First-principles data

Experiment gives Li2MnF5 (C2/c) a volume of 10.62 Å³/atom (diffraction). We ran GGA-PBEsol on monoclinic Li2MnF5 (C2/c) (remark: not the ground state) and found that its average volume per atom is 11 Å³ per atom. We ran GGA-PBEsol on rhombohedral NbV2MoO6 (R3) (remark: doubtful) and found that its average volume per atom is 10 Å³ per atom. In the lab, unstrained MgTl (Pm-3m) shows a volume of 23.88 Å³/atom (diffraction). We ran GGA-PBEsol on B2 MgTl (Pm-3m) (-0.75% (001) biaxial strain) and found that its average volume per atom is 23 Å³ per atom. When trigonal ordered Hf0.5Ti0.5S2 (P-3m1) is calculated with DFT-LDA, the average volume per atom is 19 Å³ per atom. When InGaS2 (P-6m2) (+1.5% uniaxial strain along [0001]) is calculated with SevenNet-l3i5+D3(BJ) (machine-learned potential), the average volume per atom is 24 Å³ per atom. When hexagonal CSi5 (P-6m2) (-0.5% (0001) biaxial strain) is calculated with SevenNet-0 (machine-learned potential), the average volume per atom is 16 Å³ per atom. When LiBiO3 (R-3) is calculated with GGA-PBE, the average volume per atom is 13 Å³ per atom. When TaW (Cmmm) (+3% uniaxial strain along [010]) is calculated with GGA-PBE, the average volume per atom is 17 Å³ per atom. When tetragonal Hf3Nb2C5 (I4/mmm) is calculated with r²SCAN, the average volume per atom is 12 Å³ per atom. When Si2CN4 (Aea2) (+1.2% biaxial strain in the (001) plane) is calculated with GGA-PBEsol, the average volume per atom is 14 Å³ per atom. We ran PBE+U on triclinic Ti2V6AgO13 (P1) and found that its average volume per atom is 12 Å³ per atom. Experimentally, unstrained WN (P-6m2) has a volume of 10.23 Å³/atom (diffraction). We ran GGA-PBEsol on hexagonal WN (P63/mmc) (-3% (0001) biaxial strain) and found that its average volume per atom is 10 Å³ per atom. We ran MACE-MPA-0 (machine-learned potential) on rhombohedral ordered LiTa0.5Nb0.5O3 (R3) and found that its average volume per atom is 12 Å³ per atom. When tetragonal In2GaSb3 (I-4m2) is calculated with PET-OMAD-S (machine-learned potential), the average volume per atom is 33 Å³ per atom. When orthorhombic CoCdH3 (Cmcm) (P = 4 GPa) is calculated with DFT-LDA, the average volume per atom is 8 Å³ per atom. We ran PBE+U on orthorhombic MgFeGaO4 (Ccc2) and found that its average volume per atom is 14 Å³ per atom.